DFT results

r2SCAN run on Er7IrI12 (space group R-3) finished: BTE-calculated LTC along the a axis at 300 K using r2SCAN = 0.54 W/(m·K), lattice thermal conductivity along the b axis at 300 K (BTE, r2SCAN) = 0.54 W/(m·K), lattice thermal conductivity along [001] at 300 K obtained by solving the BTE with r2SCAN force constants = 0.65 W/(m·K), κ-weighted median phonon MFP (r2SCAN, BTE, 300 K) = 26.2 nm, average LTC at 300 K excluding isotope scattering, from r2SCAN Boltzmann transport calculations = 0.58 W/(m·K), r2SCAN BTE 4ph share of heat-carrying phonon scattering at T = 300 K = 7.0 %
PBEsol run on tetragonal Sr2ZnAl7 (space group P4mm) finished: room-temperature resistivity = 16.7 uOhm cm
r2SCAN+rVV10 run on chalcopyrite CdSnP2 (space group I-42d) finished: BTE-calculated LTC along the a axis at 300 K using r2SCAN = 16.71 W/(m·K), lattice thermal conductivity along the b axis at 300 K (BTE, r2SCAN) = 16.71 W/(m·K), lattice thermal conductivity along [001] at 300 K obtained by solving the BTE with r2SCAN force constants = 16.97 W/(m·K), κ-weighted median phonon MFP (r2SCAN, BTE, 300 K) = 329.2 nm, average LTC at 300 K excluding isotope scattering, from r2SCAN Boltzmann transport calculations = 17.56 W/(m·K), r2SCAN BTE 4ph share of heat-carrying phonon scattering at T = 300 K = 18.3 %; vs measured: thermal conductivity = 14 W/(m K) (chalcopyrite, 300 K)
r2SCAN run on hexagonal Zr6FeSn2(21-30) slab (space group P-62m) finished: surface energy per unit area = 1.62 J/m^2
phonons alone in r2SCAN, at 300 K run on trigonal Y2MgS3 (space group P-3m1) finished: electronic mean free path ℓ at T = 300 K from r²SCAN, with any spin–orbit coupling correction included = 5.5 nm, resistivity due to phonon scattering at 300 K, calculated with the r2SCAN functional and any correction for spin-orbit interaction = 54.62 uOhm cm
r2SCAN, with independent particles run on hexagonal ScOsGe (space group P-62m) finished: k (film, λ = 365 nm) = 3.01, n (film, λ = 365 nm) = 3.67
r2SCAN+rVV10 run on orthorhombic VNiAs (space group Pnma) finished: heat of formation = -0.52 eV per atom
r2SCAN run on alpha-strontium metatantalate(101) slab finished: surface energy per unit area = 1.09 J/m^2
r2SCAN run on YTiNi (space group P4/nmm) finished: heat of formation = -0.31 eV per atom
HSE06, on the structure from r2SCANh, of the electrons alone, at long wavelengths run on monoclinic BiScO4 (space group P2/c) finished: HSE06 refractive index = 2.182, Δn (HSE06) = 0.135
PBEsol run on rhombohedral Hf4N3 (space group R3m) finished: atomic volume = 13.0 Å³ per atom
r2SCAN run on hexagonal LaZnSn (space group P63/mmc) finished: atomic volume = 26.3 Å³ per atom
r2SCAN run on cubic Co3NiSi8 (space group Pm-3m) finished: photon-energy span of the hyperbolic band = 0.00 eV, CIELAB chroma = 12, lightness in CIE L*a*b* colour space = 61, redness (a*) = -2, b* (yellowness/blueness) = -12, smallest eigenvalue of the plasma frequency tensor = 5.96 eV
r2SCAN run on cubic Ho4PtCd (space group F-43m) finished: heat of formation = -0.70 eV per atom
HSE06 run on LuAsO4 (space group I41/amd) finished: calculated minimum direct band gap = 5.95 eV
r2SCAN+U run on Na6FeO4 (space group Cmc21) finished: K0 = 59 GPa
r2SCAN run on orthorhombic ordered W0.5Mo0.5B (space group Amm2) finished: heat of formation = -0.45 eV per atom
r2SCAN run on PtTi3N2 (space group P63/mmc) finished: volumetric mass density = 8.72 g/cm³, formation energy with respect to competing phases = 52 meV per atom, crystal binding energy relative to isolated atoms = 6.47 eV per atom, electronic DOS g(EF) = 0.43 per eV per atom
r2SCAN+U run on monoclinic sodium iron double tungstate (space group P2/c) finished: magnetic moment = 0.00 μB per atom
r2SCAN run on monoclinic NbW4 (space group C2/m) finished: photon-energy span of the hyperbolic band = 0.00 eV, CIELAB chroma = 3, lightness in CIE L*a*b* colour space = 79, redness (a*) = 2, b* (yellowness/blueness) = 2, smallest eigenvalue of the plasma frequency tensor = 6.99 eV
PBEsol run on orthorhombic MoCoB2 (space group Pnma) finished: calculated energy band gap = 0.00 eV
r2SCAN+rVV10 run on tetragonal Sr4As2O (space group I4/mmm) finished: atomic volume = 27.1 Å³ per atom
r2SCAN run on monoclinic La7Pt5 (space group C2/m) finished: atomic volume = 29.7 Å³ per atom
r2SCAN run on monoclinic SrMgCl4 (space group P2/c) finished: K0 = 34 GPa
a photodiode's simulation (drift-diffusion, with HSE06's gap and AMSET on r2SCAN's bands) run on layered monoclinic germanium(IV) selenide finished: photodetector bandwidth = 2.63 GHz, efficiency-bandwidth product = 2.63 GHz, saturation photocurrent per unit area = 165.3 A/cm², QE at 213 nm = 100 %
r2SCAN run on rhombohedral MgCoF6 (space group R-3) finished: heat of formation = -2.57 eV per atom
HSE06, of the electrons alone, at long wavelengths run on Y2MoO6 (space group C2/c) finished: birefringence Δn = 0.068, RI = 2.014
r2SCANh run on orthorhombic CdGaSbS (space group Pca21) finished: heat of formation = -0.53 eV per atom
r2SCAN run on orthorhombic CaUPt2Ge2 (space group Imm2) finished: magnetic moment = 0.00 μB per atom
r2SCAN, from the elastic constants run on trigonal BaMnTeO6 (space group P312) finished: longitudinal sound velocity vl (polycrystalline average) = 5.64 km/s, polycrystalline shear wave velocity vs = 2.98 km/s, elastic Debye temperature = 398 K
HSE06 run on perovskite holmium scandium oxide (remark: 4f levels left out) finished: calculated minimum direct band gap = 6.43 eV, calculated energy gap including spin-orbit interaction = 6.42 eV; vs measured: HoScO3 (Pnma): band gap = 5.95 eV (film, ellipsometry)
HSE06 run on monoclinic CuIn2AsTe2 (space group Cc) finished: calculated energy band gap = 0.70 eV